RuTe2 (space group Pa-3) by PET-OMat-S (machine-learned potential) => bulk modulus K 113 GPa
Sc<sub>2</sub>YAlO<sub>6</sub> (space group P-6m2, #187) by SevenNet-0 (machine-learned potential) => bulk modulus K 152 GPa
bct Pa by r²SCAN+SOC => bulk modulus K 100 GPa [experiment: bulk modulus 118 GPa (Pa-I, body-centered tetragonal, 298 K, isothermal, Birch-Murnaghan fit, high-pressure X-ray diffraction)]
TaSi<sub>4</sub>Ge<sub>5</sub> (space group Cm, #8) by PET-OMat-S (machine-learned potential) => bulk modulus K 69 GPa
MgAl (space group R-3m, #166) by PBE => bulk modulus K 53 GPa
TiO<sub>2</sub> (space group P3<sub>2</sub>21, #154) by MACE-MPA-0 (machine-learned potential) => bulk modulus K 34 GPa [experiment: TiO2 (rutile, P42/mnm): bulk modulus 215.5 GPa (adiabatic, ultrasonic)]
RbPb2PBr2 (space group P-6m2) by PET-MAD-S 1.6 (machine-learned potential) => bulk modulus K 30 GPa
rhombohedral GeTe by PBEsol => bulk modulus K 45 GPa [experiment: bulk modulus 35 GPa (synchrotron powder XRD in a diamond anvil cell)]